Calculated properties

r²SCAN predicts that GaNi₂O₄ (Fd3̄m) has a shear modulus of 53 GPa and a Young's modulus of 146 GPa. r2SCAN+rVV10 gives Zr2Sb2H (C2/m) a density of 7.40 g/cm³, an energy above competing phases of 3 meV/atom, a cohesive energy of 4.77 eV/atom and a states at Fermi level of 0.45 per eV per atom. RPBE gives the (101) surface of MnP-type PdGe (Pnma) a surface energy of 0.87 J/m2. r2SCAN+rVV10 predicts that Sb3O2F5 (P2/c) has a formation energy of -2.18 eV/atom. r²SCAN predicts that Bi8In3Nb4MoO28 (P1) has a formation energy of -1.95 eV/atom. the Bethe-Salpeter equation (on r2SCAN's bands) gives W₂BaO₆ (C2/m) (gap: G0W0) a binding energy of the lowest singlet exciton by the Bethe-Salpeter equation of 1.140 eV, a height of the first bright exciton above the lowest singlet of 228 meV, a separation of the lowest singlet from the first that isn't dark of 228 meV, a total oscillator strength of the first bright exciton of 0.21 per nm³, a best-polarised oscillator strength of the first bright exciton of 0.6 per nm³ and a height of the lowest singlet exciton above the lowest triplet of 370.9 meV. a learned potential, on slabs that it relaxed and DFT didn't gives Co₂Lu₂O₇ (Fd3̄m) a mean surface energy of the equilibrium shape, from slabs that a learned potential relaxed and DFT didn't of 1.52 J/m², a share of the equilibrium shape on its main form of face, from slabs that a learned potential relaxed and DFT didn't of 60 %, a flatness of the equilibrium shape, from slabs that a learned potential relaxed and DFT didn't of 1, an elongation of the equilibrium shape, from slabs that a learned potential relaxed and DFT didn't of 1 and a sphericity of the equilibrium shape, from slabs that a learned potential relaxed and DFT didn't of 0.92. r2SCAN, without spin-orbit coupling, at 300 K predicts that CaAl2Si2-type Mg₂BaAs₂ has a density-of-states mass of the electrons of 1.29 mₑ and a density-of-states mass of the holes of 1.36 mₑ. HSE06+D3 gives BiSb₃S₆ (P2₁/m) a volume of 23.4 Å³/atom. r2SCAN+U ΔSCF, scaled to measurement gives Sr4Al6O12Te (I-43m) an estimated energy of Ce³⁺'s lowest 4f-5d absorption of 3.65 eV. HSE gives Pt₂CsSe₃ (R3̄m) a theoretical least direct gap of 1.76 eV and a theoretical band gap with spin-orbit coupling of 1.59 eV. r2SCANh gives ordered Mg₀.₅Hg₀.₄₃₇₅Zn₀.₀₆₂₅SiAs₂ (I4̄) a volume of 23.4 Å³/atom. r²SCAN gives ScSbS₃ (P2₁/m) a net magnetic moment of 0.00 μB/atom. DD-r2SCANH gives rhombohedral NdOF (R3̄m) (remark: 4f levels left out) an excess of the least direct gap over the band gap by DD-r2SCANH of 0.00 eV. r²SCAN predicts that FeSc₆Sb₂(112̄0) surface (P6̄2m) has a surface energy of 1.10 J/m2. r²SCAN predicts that MoHf₇O₁₆ (P1) has a shear modulus of 118 GPa and a Young's modulus of 303 GPa. r²SCAN gives CuIrZr₄(112) surface (I422) a surface energy of 1.90 J/m2. r²SCAN predicts that Hf3TiN (C2/m) has a shear modulus of 87 GPa and a Young's modulus of 217 GPa. r²SCAN gives Hf₃YN₄ (R3̄m) (face: (0 0 1), rich: N) a surface energy of the lowest termination of (001) at the N-rich limit of 1.76 J/m² and a work function of the lowest termination of (001) at the N-rich limit of 5.79 eV. a Pourbaix diagram (r2SCAN, with tabulated energies of ions and oxides) predicts that Ti3InC2 (P63/mmc) (pH: 0) has a driving force to decompose in water at pH 0 and 0.3 V of 2.52 eV per atom, a share of its atoms other than O and H that dissolve or leave as gas at pH 0 and 0.3 V of 100 % and a volume of the solids with oxygen that it turns into at pH 0 and 0.3 V, over its own of 0.0. r2SCAN+rVV10 gives Dy₃Sb₂Te(010) surface (Immm) a work function of 3.30 eV. HSE predicts that Ga₂AuCuTe₂Se₂ (C2) has a theoretical least direct gap of 0.74 eV and a theoretical band gap with spin-orbit coupling of 0.59 eV. r²SCAN predicts that rhombohedral As₂Te₃ (non-spin-polarized) has a theoretical least direct gap of 0.50 eV. Experiment gives As2Te3 (monoclinic, C2/m) a band gap of 1.0 eV (0 K). r2SCANh gives Mg4Ti5SnO16 (Cm) a volume of 11.0 Å³/atom.